rutile zinc fluoride | revPBE+D3 | lattice constant a: 4.779 Å | lattice constant c: 3.191 Å; vs expt.: a = 4.72, c = 3.14 Å (rutile)
SiB6 in Pm-3m | hybrid DFT (HSE06) | formation energy: 0.5 eV per atom; vs expt.: SiB6 (phase not stated): formation enthalpy -117 kJ/mol
Mg₄₈Si₃₄O₈₅(OH)₆₂ in #6 | BLYP | bulk modulus: 55 GPa
PdIn in Pm-3m | vdW-DF-cx | formation energy: -0.5 eV per atom; vs expt.: formation enthalpy -122.8 kJ/mol (powder, 320 K, liquid-tin solution calorimetry)
D024 ZrPd₃ | SCAN | formation energy: -0.9 eV per atom; vs expt.: formation enthalpy -338 kJ/mol
layered perovskite distrontium ruthenate in #139 | HSEsol | lattice constant a: 3.839 Å | lattice constant c: 12.578 Å; vs expt.: a = 3.871, c = 12.74 Å (K2NiF4 type, 295 K)
ThSi2-type uranium disilicide | SCAN (remark: in its own antiferromagnetic order) | magnetic moment: 0.0 μB per atom
corundum-type titanium(III) oxide in #167 | revPBE | spin moment of Ti: 0.00 μB
K3SbS4 in Cmc21 | vdW-DF2 | formation energy: -1.0 eV per atom
LaFe4Sb12 in Im-3 | DFT-LDA | bulk modulus: 107 GPa; vs expt.: bulk modulus 88.9 GPa (polycrystal, experimental value quoted from Recknagel et al.)
LaIn3 in Pm-3m | SCAN | longitudinal speed of sound: 3.57 km/s | transverse speed of sound: 1.98 km/s | Debye temperature: 219 K; vs expt.: Debye temperature 170 K (AuCu3 type, calorimetric, specific heat)
perovskite potassium magnesium fluoride | r²SCAN0 | volume: 12 Å³ per atom; vs expt.: volume 12.70 Å³/atom (diffraction)
MoSi2-type OsAl₂ | DFT (r2SCAN) | cohesive energy: 5.73 eV per atom
Ba₅In₄Te₄S₇ in #44 | SCAN | volume: 32 Å³ per atom; vs expt.: volume 31.43 Å³/atom (293 K, diffraction)
orthorhombic bismuth tungstate in #29 | PBE0 | computed least direct gap: 4.29 eV
demicheleite-(I) (BiSI) in Pnma | r²SCAN-L | formation energy: -0.5 eV per atom; vs expt.: formation enthalpy -116.3 kJ/mol (powder, 298 K, decomposition pressure measurements)